Calculated properties

crystal, symmetry, case, theory, bulk modulus [GPa], lab value
monoclinic Nb2S5, "C2/m, monoclinic", -, DFT-PBE, 27, -
rhombohedral Ag4AsCl, "R-3m, rhombohedral", -, PET-MAD-S 1.6 (machine-learned potential), 42, -
hexagonal boron arsenide (BAs), "P6_3/mmc, hexagonal", -, rev-vdW-DF2, 60, "BAs (cubic, F-43m): bulk modulus 148 GPa"
Cs4BiVCl12, R-3m, -, MACE-MPA-0 (machine-learned potential), 5, -
TiW2, Fmmm, -, DFT-PBE, 226, -
orthorhombic Ge2NiPd, "Pmn2_1, orthorhombic", -, SevenNet-0 (machine-learned potential), 118, -
Bi2RuFeO6, R3, -, MACE-MPA-0 (machine-learned potential), 101, -
V, Im-3m, -, DFT-r2SCAN, 192, bulk modulus 156 GPa (bcc)
tetragonal ordered Mg0.5Hg0.5Se, "P-4m2, tetragonal", fixed CdHgSe2 cell, DFT-PBE, 34, -
tetragonal Ag2CaIN, "P4/mmm, tetragonal", -, DFT-PBE, 60, -
monoclinic ordered Sc0.5In0.125Al0.375N, "C2/m, monoclinic", -, DFT-PBE, 200, -
zinc-blende BeSe, F-43m, -, PET-OMAD-S (machine-learned potential), 76, "bulk modulus 92.2 GPa (zinc blende (B3), powder, 300 K)"